Computed values

BaSe$_2$ (C2/c, no. 15) by PBE → mean distance from Se to its nearest neighbour 2.455 Å
NaCl, slab model of the (110) surface, ca. 8 Å thick, outermost sodium exchanged for lithium by PBE → ionization potential 6.9 eV
2H-MoTe2 (P63/mmc), sheet, 3 layers by HSE03 → calculated smallest direct gap 1.319 eV [measured: bulk MoTe2 (P63/mmc): smallest direct gap 1.06 eV (spectroscopic ellipsometry)]
AgInSn (P3m1, no. 156), (11$\bar{2}$0) face, 6.9 Å thick film by LDA → work function 4.3 eV